Simulation summary

compound	space group	case	experiment	functional	result
monoclinic Ba6BiB3S12	P2_1/c	-	-	HSE06+D3	calculated band gap 3.4 eV
chalcopyrite ZnGeAs2	-	-	band gap 1.15 eV	MS2	calculated minimum direct band gap 0.72 eV
defect chalcopyrite HgGa2S4	I-4	with r2SCAN cell and atomic positions	band gap 3.0 eV (extrapolated to 0 K, by photoluminescence excitation, on a single crystal)	PBE0	calculated band gap 3.3 eV
rhombohedral Sb2Te3	-	-	volume 31.24 Å³/atom (diffraction)	HSEsol	V/N 32 A^3/atom
berthierite (FeSb2S4)	Pnma	-	volume 21.65 Å³/atom (diffraction)	vdW-DF-cx	V/N 19 A^3/atom
Na2In2GeS6	Cc	-	volume 25.07 Å³/atom (293 K, diffraction)	PBE0	V/N 26 A^3/atom
orthorhombic calcium magnesium silicide CaMgSi	Pnma	-	volume 22.68 Å³/atom (100 K, diffraction)	BLYP	V/N 24 A^3/atom
orthorhombic rubidium copper zirconium sulfide RbCuZrS3	Cmcm	-	-	r2SCANh	V/N 23 A^3/atom